Compound & Symmetry & Case & lab value & Method & Remark & Cell volume per atom [A^3/atom] \\
\hline
Pb4Zn2SeTe5 & P3m1 & - & - & r²SCAN & doubtful: this method may have relaxed the cell to another structure than the given one & 32 \\
Ni5Al3 & Cmmm & +1% biaxial strain in the (010) plane & - & r²SCAN & - & 11 \\
Mg2SiGeAs4 & I-4 & - & - & LDA & - & 23 \\
Ti2Ru3Ni & R-3m & - & - & LDA & - & 14 \\
BaIrRhO6 & P312 & +1% strain applied along the [0001] axis & - & SevenNet-0 (machine-learned potential) & - & 16 \\
TaGe & P-6m2 & - & - & r2SCAN+D3(BJ)-ATM & - & 17 \\
RbLiHgF6 & P312 & - & - & GGA-PBEsol & - & 17 \\
K2SnTeO6 & R3 & - & - & GGA-PBEsol & - & 16 \\
InGa2AlAs4 & I-42m & - & - & GGA-PBEsol & - & 24 \\
Ti4Ru & I4/m & - & - & vdW-DF-cx & - & 16 \\
V2CO & P4/mmm & - & - & GGA-PBEsol & not the ground state & 9 \\
ScInAlN3 & P-3m1 & - & - & PET-OMAD-S (machine-learned potential) & - & 11 \\
TlAsF4 & C2 & - & - & WC & - & 18 \\
BaRh2GeP & Fmm2 & - & - & PET-OMAD-S (machine-learned potential) & - & 20 \\
ZrVCu & Imma & - & - & r²SCAN & - & 16 \\
Sc4Au3Cd & R-3m & at 3 GPa & - & r2SCAN+D3(BJ)-ATM & - & 19 \\
GeTa3C3Sn & Amm2 & - & - & HSE & - & 17 \\
Cu2ZnSiS2Se2 & Fmm2 & -2% biaxial strain parallel to (001) & - & r²SCAN & - & 19 \\
Al2SeSBr2 & P-1 & - & - & HSE06+D3 & - & 29 \\
Ta2W4Nb & R-3m & - & - & HSE & - & 17 \\
Rh2ZnIn & P4/mmm & -1% biaxial strain parallel to (110) & - & GGA-PBEsol & - & 14 \\
TiCu2 & P6/mmm & - & - & r²SCAN & - & 13 \\
RbAsCl2F2 & C2 & - & - & r²SCAN & - & 29 \\
CaCd7O8 & P3m1 & - & - & vdW-DF2 & - & 18 \\
BaHfS3 & R-3c & - & - & r²SCAN & - & 25 \\
BeGa2SiN4 & I-42m & - & - & GGA-PBEsol & - & 10 \\
double perovskite Sr2AlTaO6 & Fm-3m & at 4 GPa & - & LDA & - & 11 \\
Al2PtPd & P4/mmm & - & - & GGA-PBEsol & - & 14 \\
YSc4InN6 & P-3m1 & - & - & r²SCAN & - & 12 \\
Ni3InSi2 & P6/mmm & - & - & GGA-PBEsol & - & 14 \\
AuF2 & Cmce & +1% strain applied along the [001] axis & - & vdW-DF2 & - & 16 \\
B11 TiAg & - & - & TiAg (P4/mmm): volume = 17.17 Å³/atom (diffraction) & PET-MAD-S 1.6 (machine-learned potential) & - & 17 \\